First-principles data

| compound | space group | case | theory | remark | result | experiment |
|---|---|---|---|---|---|---|
| PtNi3Cu2Al4 | P3m1 | +1% biaxial strain in the (10-10) plane, other dimensions held | PBEsol | - | density of states within about 0.2 eV of the Fermi energy 0.520 states/eV per atom; ΔE vs. the undeformed cell 2.777 meV per atom; half-trace of the in-plane stress tensor (compression negative) 3.304 GPa | - |
| Pb2FeNbO6 | P4/mmm | -0.75% biaxial strain in the (100) plane | PBEsol | - | V/N 12.2 Å3/atom | - |
| HfZr3O8 | Amm2 | -3% biaxial strain in the (001) plane | PBE | - | V/N 10.9 Å3/atom | - |
| GeSi6C7 | R3m | - | GFN1-xTB (tight binding) | - | hole conductivity effective mass (directional harmonic mean) 1.055 m_0 | - |
| WCu5 | P6322 | at 6 GPa | r2SCAN | - | lattice constant a 4.426 Å; unit cell dimension c 8.485 Å; D_calc 11.57 g/cm³; average nearest-neighbor distance ⟨d_NN⟩ 2.539 Å; smallest first-neighbour distance of tungsten 2.555 Å; maximum first-shell bond length around tungsten 2.589 Å | - |
| rock-salt SnS | Fm-3m | - | LDA | - | V/N 23.0 Å3/atom | volume 24.39 Å³/atom (diffraction) |
| perovskite RbMnF3 | Pm-3m | +2% biaxial strain in the (001) plane | TPSS | - | highest spin magnetic moment among all atomic sites 4.547 Bohr magnetons | - |
| argutite (GeO2) | - | -3.6% uniaxial strain along [001] | PET-OMAD-S (machine-learned potential) | - | lowest optical phonon frequency at Γ (imaginary shown as negative) 161.1 1/cm | - |
| Ba2BiTaO6 | Pmm2 | - | rev-vdW-DF2 | doubtful | hole conductivity effective mass (directional harmonic mean) 1.131 m_0 | - |
| RbFeCl3 | P63/mmc | +2% biaxial strain in the (0001) plane | PBEsol | - | calculated electronic band gap 0.00 eV | - |
| ScNbO4 | P21 | on the lattice of YNbO4 | PBEsol | - | average nearest-neighbor distance ⟨d_NN⟩ 2.013 Å; mean distance d_avg of the 7 nearest atoms from the Sc site 2.229 Å | - |
| Li4TaIr3O8 | R-3m | - | PBEsol | - | V/N 9.8 Å3/atom | - |